crystal  symmetry  system  theory  remark  result  measured
W3Pd2  No. 139  +3% biaxial strain in (110), no Poisson relaxation  r²SCAN  -  electronic DOS in a window of about ±0.2 eV centered on the Fermi energy 0.723 states/eV per atom; E_strained − E_unstrained 44.67 meV per atom; mean biaxial stress (tension positive) 14.46 GPa  -
ordered SnS0.5Se0.5  -  two-dimensional crystal  r²SCAN  doubtful: it relaxed to a cell whose proportions differ from the given one's by over 8%; without LO-TO splitting  maximum zone-center phonon frequency (no LO-TO splitting) 285 cm-1  -
CSi5  No. 155  -  DFT-LDA  doubtful: it includes the strain energy of another functional's geometry  ΔE_f 0.24 eV per atom  -
LiBiO2  No. 11  -  PBEsol+U+D3  -  cell volume per atom 14.2 Å3/atom  LiBiO2 (Ibam): volume = 14.51 Å³/atom (diffraction)
URh2Ge2  No. 139  -  GGA-PBEsol  -  electronic DOS in a window of about ±0.4 eV centered on the Fermi energy 1.580 states/eV per atom; maximum local spin moment 1.993 μ_B  -
C2H6Zn  P21/c  at 0.5 GPa  PBEsol+D3(BJ)  -  computed energy band gap 4.30 eV  -
PbZrSi2O7  No. 5  cell parameters taken from CaZrSi2O7  HSE  -  conduction-band effective mass 1.01 m₀  -
Y3CuO6  P-1  -  GGA-PBEsol  -  bulk modulus B 149 GPa  -